First-principles data

SnSb2Te4, freestanding sheet, -1.2% equibiaxial in-plane strain / PET-OMAD-S (machine-learned potential) / total energy per atom referenced to zero strain 1.513 meV atom⁻¹ / mean in-plane 2D stress (positive = tensile) -0.915 N/m
CsCl-type caesium iodide [Pm-3m, No. 221], biaxial ε∥ = -1.2%, (110) plane / PBE (remark: without LO-TO splitting) / highest-frequency Γ mode without LO–TO splitting 53 1/cm [observed: unstrained CsI (Pm-3m): highest zone-centre phonon = 63.7 cm⁻¹ (give or take 1.7)]
tetragonal strontium titanium trioxide [I4/mcm, No. 140], biaxial ε∥ = -2%, (001) plane / PBE / out-of-plane strain ε⊥ for the (001) orientation 1.531 %
Sr2MgWO6 [I4/m], -3% biaxial strain in the (001) plane / PET-OMAD-S (machine-learned potential) / total energy per atom referenced to zero strain 17.67 meV atom⁻¹ / mean in-plane stress σ∥ (positive = tensile) -7.972 GPa
MoCrO5S [Pm, No. 6], biaxial ε∥ = -1.5%, (001) plane / PBE+D3(BJ) / a-axis lattice constant 4.228 angstrom / lattice parameter b 6.102 angstrom / lattice constant c 5.620 angstrom / density 3.205 g/cm3 / average nearest-neighbor distance 1.722 angstrom / min. S–1NN distance 1.998 angstrom
B1 strontium monotelluride / PBE / volume per atom 38.0 Å^3/atom
Hf5S6Se4 [P3m1, No. 156] / HSE06@PBE / calculated lowest direct bandgap 1.900 eV
ideal beta-cristobalite GeO2 [Fd-3m] / PBEsol / calculated energy gap 2.82 eV [observed: GeO2 (rutile, P42/mnm): band gap = 4.68 eV]
B2 TiNi [Pm-3m] / PBEsol (remark: without LO-TO splitting) / highest-frequency Γ mode without LO–TO splitting 212 1/cm
BaAl2SnO6 [R32, No. 155] / SevenNet-l3i5 (machine-learned potential) / volume per atom 11.4 Å^3/atom
ReSSe [P-1, No. 2], +2% equibiaxial strain in (001), other strain components zero / PBE+D3(BJ) / electron effective mass m* 0.71 m₀
YInSi2O7 [C2, No. 5] / PBE / min. In–1NN distance 2.182 angstrom / longest In bond length in the first coordination shell 2.223 angstrom
YTlOSe [Pmm2, No. 25], biaxial ε∥ = +1.6%, (010) plane / PBE (remark: doubtful) / harmonic average of the effective mass of holes over crystal directions 0.612 m₀
Nb3CN2 [C2/m], +1.2% uniaxial strain along [001] / r2SCAN / a-axis lattice constant 16.30 angstrom / lattice parameter b 3.119 angstrom / lattice constant c 5.512 angstrom / density 8.025 g/cm3 / average nearest-neighbor distance 2.190 angstrom / min. C–1NN distance 2.171 angstrom
rutile magnesium difluoride [P42/mnm, No. 136], biaxial ε∥ = -1%, (001) plane / PBEsol / volume per atom 10.7 Å^3/atom [observed: unstrained MgF2 (P42/mnm): volume = 10.88 Å³/atom (diffraction)]
GaB2P3 [I-4m2] / LDA / volume per atom 13.9 Å^3/atom
Hf2GeSiO8 [Cmm2, No. 35], sheared by +5.4% between the [001] and [100] axes / PBE / electron effective mass m* 0.64 m₀
MgPb3O4 [I4mm, No. 107], biaxial ε∥ = +1.5%, (001) plane / rev-vdW-DF2 / a-axis lattice constant 5.778 angstrom / lattice constant c 9.345 angstrom / density 7.556 g/cm3 / average nearest-neighbor distance 2.151 angstrom / min. Pb–1NN distance 2.356 angstrom / longest Pb bond length in the first coordination shell 2.365 angstrom
Fe2Ni [P-3m1, No. 164], biaxial ε∥ = -0.75%, (10-10) plane / MEAM (force field) / total energy per atom referenced to zero strain 1.093 meV atom⁻¹ / mean in-plane stress σ∥ (positive = tensile) -2.009 GPa
elemental ruthenium (Ru), 12 GPa / PBEsol / a-axis lattice constant 2.662 angstrom / lattice constant c 4.202 angstrom / density 13.01 g/cm3 / average nearest-neighbor distance 2.603 angstrom / min. Ru–1NN distance 2.603 angstrom / longest Ru bond length in the first coordination shell 2.662 angstrom [observed: Ru (hcp, P63/mmc) at ambient pressure: a = 2.704, c = 4.281 Å, density = 12.4 g/cm³ (293 K)]
K2AuTlI6 [P4/mmm, No. 123] / PBE / formation energy -0.79 eV per atom
CsKSiF6 [F-43m, No. 216], under uniaxial strain of +0.75% in the [110] direction / HSE06@PBE / calculated energy gap 9.41 eV
Ti6BSnSi [P-6, No. 174] / PET-OMat-S (machine-learned potential) / volume per atom 15.8 Å^3/atom
PbBeS2 [P-6m2] / vdW-DF-C09 / electron effective mass m* 1.18 m₀